Simulation summary

With HSE06 hybrid DFT, we obtain for KLiSe (space group P4/nmm) a calculated VBM–CBM gap of 3.54 eV. Calculations on Na₂Li₂B₂O₅ (space group Cmcm) with r2SCAN meta-GGA yield a BTE-calculated LTC along the a axis at 300 K using r2SCAN of 3.82 W/m·K, a κL along b at 300 K (r2SCAN, phonon BTE) of 2.19 W/m·K, a κL along c at 300 K (r2SCAN-BTE) of 2.05 W/m·K, a r2SCAN BTE mean free path Λ50 at 50% thermal conductivity accumulation at 300 K of 3.0 nm, a r2SCAN-BTE orientationally averaged lattice thermal conductivity at 300 K in the isotopically pure limit of 2.76 W/m·K and a four-phonon contribution to the total scattering rate of heat-carrying phonons at 300 K (BTE, r2SCAN) of 29.1 %. Calculations on Mg3HgO4 (space group Cm) with HSE06, with r2SCAN's spin-orbit correction yield a calculated photodiode band gap of 2.12 eV. With r2SCAN meta-GGA, we obtain for the NbAu(001) surface (space group P4/nmm) a surface energy γ of 1.65 J/m². With r2SCAN+rVV10, we obtain for Sr₅MoN₅ (space group C2/m) a magnetic moment of 0.00 μB/atom. Calculations on beta-Ca2SiO4 (space group P21/c) with r2SCAN, Reuss's bound at 300 K yield a r2SCAN Reuss-averaged bulk modulus at 300 K of 101.7 GPa. When Ca2SiO4 (P21/c) is measured, the bulk modulus is 103 GPa (powder). Calculations on Pd₅Au₃ (space group C222) with r2SCAN meta-GGA yield a ΔHf of -0.08 eV per atom. With r2SCAN meta-GGA, we obtain for Ca₂Ga₃Ge (space group Pmm2) a volumetric mass density of 4.43 g/cm3, an energy above the lowest-energy combination of other phases of 3 meV atom⁻¹, a cohesive energy of 3.37 eV per atom and a density of states at the Fermi energy of 0.25 per eV per atom. With r2SCAN meta-GGA, we obtain for the (120) surface of orthorhombic CaTiO3 (space group Pnma) a surface energy γ of 1.26 J/m². Calculations on sodium zinc orthosilicate (space group Pc) with r2SCANh, of the electrons alone, at long wavelengths yield a Δn of 0.019 and an index of refraction of 1.599. With HSE06 with spin-orbit coupling, on the junction's k-mesh, we obtain for RbCu5S3 (space group Pmma) a calculated Eg of the junction material (with SOC) of 1.12 eV. With r2SCAN meta-GGA, we obtain for YScO2(O2) (space group C2/m) a BTE-calculated LTC along the a axis at 300 K using r2SCAN of 14.62 W/m·K, a κL along b at 300 K (r2SCAN, phonon BTE) of 13.60 W/m·K, a κL along c at 300 K (r2SCAN-BTE) of 10.32 W/m·K, a r2SCAN BTE mean free path Λ50 at 50% thermal conductivity accumulation at 300 K of 28.7 nm, a r2SCAN-BTE orientationally averaged lattice thermal conductivity at 300 K in the isotopically pure limit of 12.84 W/m·K and a four-phonon contribution to the total scattering rate of heat-carrying phonons at 300 K (BTE, r2SCAN) of 3.2 %.